Simulation summary

GGA-PBE gives Cu2ZnSnSe4 (I-42m) (+4.5% biaxial strain in the (001) plane, other dimensions held) an energy relative to the unstrained cell of 32.02 meV/atom.

TASK gives rutile hafnium oxide (P4$_2$/mnm) (ε_[100] = -1%, uniaxial) a calculated smallest direct gap of 5.534 eV. Measurements on unstrained HfO2 (phase not stated) find a smallest direct gap of 5.9 eV.

RPBE gives cubic RbPbI3 (Pm-3m) an elastic constant C44 of 3.19 GPa, a Poisson's ratio (Hill average) of 0.304, a longitudinal speed of sound in a polycrystal of 2.257 km/s, a transverse speed of sound in a polycrystal of 1.198 km/s and an elastic Debye temperature of 104.4 K.

GGA-PBE gives rhombohedral BiSbSe$_2$Te (R3m) a hole mass (harmonic mean over directions) of 0.125 m_e.

GGA-PBEsol predicts that γ′-Pt$_3$Al has a formation energy of -0.70 eV/atom. Experiment gives Pt3Al (P4/mbm) a formation enthalpy of -280 kJ/mol (quoted from the de Boer 1988 and Pretorius 1991 compilations).

PBE+D3(BJ) predicts that rhombohedral Sb$_2$Se$_2$Te (R$\bar{3}$m) (+1% isotropic strain within the (0001) plane) (remark: without LO-TO splitting) has a highest zone-center phonon of 188 cm-1.

GGA-PBEsol predicts that SnSi3 (P-4m2) (remark: doubtful: the gap is so narrow that the bands may be crossed or inverted) has a calculated smallest direct gap of 0.400 eV.

PBE+D3 gives tetragonal Li$_2$SrGeS$_4$ (I$\bar{4}$2m) (-0.8% isotropic strain within the (001) plane) a volume of 20.9 Å³/atom. In experiments on unstrained Li2SrGeS4 (I-42m), the volume is 20.73 Å³/atom (293 K, diffraction).

GGA-PBE predicts that hexagonal Ti$_3$Mn$_3$Sn$_2$ (P$\bar{6}$m2) (ε_[0001] = +1%, uniaxial) (remark: doubtful) has a lattice constant a of 5.806 Å, a lattice constant c of 4.541 Å, a density of 6.838 g/cm³, a mean distance to the nearest neighbour of 2.789 Å, a shortest distance from Ti to its first shell of neighbours of 2.748 Å and a longest distance from Ti to its first shell of neighbours of 3.058 Å.

PET-MAD-S 1.6 (machine-learned potential) gives VSiC2 (P63mc) (remark: without LO-TO splitting) a highest zone-center phonon of 798 cm-1.

GGA-PBEsol gives beta-molybdenum disilicide (ε_[1$\bar{1}$00] = +0.8%, uniaxial) a mean transverse strain of -0.148 %.

GGA-PBE predicts that orthorhombic gallium vanadate (GaVO$_4$) (Cmmm) (under an applied pressure of 10 GPa) has an electron effective mass of 0.74 m_e.

DFT-LDA predicts that trigonal Cu$_2$Ga$_2$SSe$_3$ (P3m1) (remark: doubtful) has a density of states at the Fermi level of 0.505 states/eV per atom.

GGA-PBE predicts that K8SeS3 (Pm-3m) has a density of 1.891 g/cm³, a mean distance to the nearest neighbour of 3.255 Å, a lattice constant a of 7.538 Å and a mean distance from the K site to its 10 nearest neighbours of 3.567 Å.

SevenNet-l3i5+D3(BJ) (machine-learned potential) gives monoclinic SnSi$_3$O$_8$ (C2/m) a formation energy of -2.39 eV/atom.

PBE0 gives P-copper tungsten sulfide a calculated band gap of 2.85 eV. In experiments on Cu2WS4 (I-42m), the band gap is 2.1 eV (powder, diffuse reflectance).